First-principles data

Measurements on Cu2GeSe3 (Cc) find a volume of 21.48 Å³/atom (293 K, diffraction). According to PBEsol, Cu2GeSe3 (space group P1) has a volume per atom of 21.1 Å3/atom.
At the r2SCAN level, ErS$_2$ (space group I4/mcm, #140) shows a volume per atom of 20.0 Å3/atom.